DFT results

ZrPtSe4 in P2/m by LDA -> DOS near EF (about ±0.2 eV) 0.082 states/eV per atom
orthorhombic NiGe in Pnma, +2.4% shear strain between [100] and [001] by SOGGA11 -> DOS near EF (about ±0.2 eV) 0.327 states/eV per atom
hexagonal LuS in P6₃/mmc by PBEsol -> DOS near EF (about ±0.2 eV) 0.268 states/eV per atom
Hf6PtAl2 in P-62m, +1.6% uniaxial strain along [1-100], other dimensions held by r2SCAN -> DOS near EF (about ±0.2 eV) 0.735 states/eV per atom, strain energy 3.469 meV/atom, longitudinal stress in uniaxial tension (+) or compression (−) 3.437 GPa
Fe2GaSi in P4/mmm by WC -> DOS near EF (about ±0.2 eV) 0.927 states/eV per atom, mean Fermi velocity ⟨vF⟩ 2.616 10⁵ m/s, largest single-site spin moment (m_max) 0.013 μ_B
trigonal Ti₂CoPd₂Si₄ in P3̄m1, on the lattice of Ti2CoNi2Si4 by PBEsol -> DOS near EF (about ±0.2 eV) 0.535 states/eV per atom, GH 31.34 GPa, isotropic Young's modulus in the Voigt–Reuss–Hill (VRH) scheme 90.26 GPa, elastic constant C11 344.2 GPa, elastic constant C12 221.8 GPa, elastic constant C13 201.8 GPa
orthorhombic ordered Ge₁.₅Si₁.₅C₂ in Imm2, +1.5% shear strain between [010] and [100] by r²SCAN+D3(BJ) -> DOS near EF (about ±0.2 eV) 0.115 states/eV per atom
MoIr7 in P-6m2, on the lattice of MoCo7 by AM05 (remark: doubtful) -> DOS near EF (about ±0.2 eV) 0.641 states/eV per atom
rhombohedral WSe₂ in R3̄m by rev-vdW-DF2 -> DOS near EF (about ±0.2 eV) 0.347 states/eV per atom
hexagonal Sc₂S in P6₃mc, at 3 GPa by MS0 -> DOS near EF (about ±0.2 eV) 0.868 states/eV per atom
hexagonal Ti₃Cu₂In₃ in P6̄2m by rVV10 -> DOS near EF (about ±0.2 eV) 0.886 states/eV per atom, spin polarisation of the electronic states near the Fermi level -18.77 %, largest single-site spin moment (m_max) 0.125 μ_B
hexagonal Mg₆MnAs₂ in P6̄2m by TPSS -> DOS near EF (about ±0.2 eV) 0.548 states/eV per atom, spin polarisation of the electronic states near the Fermi level -56.72 %, largest single-site spin moment (m_max) 3.572 μ_B
cubic MgZr₃N in Pm3̄m by r2SCAN -> DOS near EF (about ±0.2 eV) 0.481 states/eV per atom, GH 70.93 GPa, isotropic Young's modulus in the Voigt–Reuss–Hill (VRH) scheme 180.8 GPa, elastic constant C11 227.3 GPa, elastic constant C12 86.44 GPa, elastic constant C44 71.28 GPa
orthorhombic VFeCoNi in Pmmm by MVS (remark: doubtful) -> DOS near EF (about ±0.2 eV) 0.446 states/eV per atom, mean Fermi velocity ⟨vF⟩ 3.345 10⁵ m/s, spin polarisation of the electronic states near the Fermi level -88.02 %, largest single-site spin moment (m_max) 2.439 μ_B
Mn in Fm-3m, at 10 GPa by r2SCAN -> DOS near EF (about ±0.2 eV) 1.267 states/eV per atom, mean Fermi velocity ⟨vF⟩ 4.438 10⁵ m/s
cubic Cr₂Ir in Fd3̄m, -0.5% biaxial strain in the (001) plane by PBEsol -> DOS near EF (about ±0.2 eV) 0.758 states/eV per atom, strain energy 0.956 meV/atom, mean in-plane normal stress in the tension-positive convention -2.602 GPa
tetragonal ordered LaAs₀.₈Sb₀.₂ in I4/mmm, +1.5% biaxial strain in the (001) plane, other dimensions held by WC -> DOS near EF (about ±0.2 eV) 0.092 states/eV per atom
Ti3NbN in Pm-3m, on the lattice of Hf3NbN by MS0 -> DOS near EF (about ±0.2 eV) 0.672 states/eV per atom
tetragonal Co₂Pd₂Cu in I4mm by HSE06 -> DOS near EF (about ±0.2 eV) 0.352 states/eV per atom, spin polarisation of the electronic states near the Fermi level -28.04 %, largest single-site spin moment (m_max) 2.266 μ_B
cubic MnGa₄ in Im3̄m, -1% biaxial strain in the (110) plane by MVS (remark: not the ground state) -> DOS near EF (about ±0.2 eV) 0.358 states/eV per atom, spin polarisation of the electronic states near the Fermi level 69.23 %, largest single-site spin moment (m_max) 1.065 μ_B; vs observed: unstrained MnGa4 (cubic PtHg4 type, Im-3m): ordered moment = 0.8 μB (for Mn, 1.5 K, neutron powder diffraction)
Ba6MgLi in I4/mmm by MS-B86bl -> DOS near EF (about ±0.2 eV) 1.386 states/eV per atom
tetragonal CeLi₂Au₃ in P4/mmm by PBEsol -> DOS near EF (about ±0.2 eV) 1.038 states/eV per atom
Ti2S3 in R-3, +1.5% uniaxial strain along [11-20] by HSE06 -> DOS near EF (about ±0.2 eV) 0.351 states/eV per atom, strain energy 1.846 meV/atom, longitudinal stress in uniaxial tension (+) or compression (−) 2.171 GPa
trigonal MoRuIrO₆ in P3m1 by MS1 -> DOS near EF (about ±0.2 eV) 0.242 states/eV per atom, spin polarisation of the electronic states near the Fermi level -0.72 %, largest single-site spin moment (m_max) 1.719 μ_B